α-Ta by DFT-PBE -> volume 18 Å³ per atom; vs expt.: volume 18.06 Å³/atom (diffraction)